DFT results

compound & symmetry & system & experiment & functional & volume [A^3/atom] \\
\hline
ordered Ge$_{0.1}$Si$_{0.9}$ & #44 & - & - & GFN1-xTB (tight binding) & 22.2 \\
W$_{3}$NbS$_{3}$Se$_{5}$ & #6 & (001) biaxial strain, ε = +3.6% & - & GFN1-xTB (tight binding) & 18.9 \\
WNbSSe$_{3}$ & #156 & (0001) biaxial strain, ε = -1% & - & PBE+D3(BJ) & 19.5 \\
fcc iridium & - & - & volume 14.15 Å³/atom (diffraction) & RPBE & 14.6 \\
AgGaSSe & P-6m2 & - & - & r2SCAN+D4+SOC & 24.4 \\
ordered Sn$_{0.25}$Ge$_{0.75}$ & #156 & - & - & PET-MAD-S 1.6 (machine-learned potential) & 26.1 \\
Ir2P & Fm-3m & - & volume 14.19 Å³/atom (diffraction) & DFT (LDA) & 14.0 \\
Yb (ytterbium) & #229 & - & Yb (Fm-3m): volume 41.28 Å³/atom (diffraction) & r2SCAN+D3(BJ) & 36.9 \\
ordered Hf$_{0.5}$Ti$_{0.5}$WSi$_{2}$ & #6 & (001) biaxial strain, ε = -1% & - & DFT-PBEsol & 14.7 \\
BAlAsSb & #160 & - & - & DFT-PBE & 21.1 \\
Al$_{4}$Ga$_{3}$As$_{7}$ & #160 & ordered R3m structure with 14% unlike-atom pairs & - & GFN1-xTB (tight binding) & 22.6 \\
defect chalcopyrite cadmium selenogallate & - & (110) biaxial strain, ε = +2% & unstrained CdGa2Se4 (I-4): volume 25.28 Å³/atom (diffraction) & DFT (r2SCAN) & 26.8 \\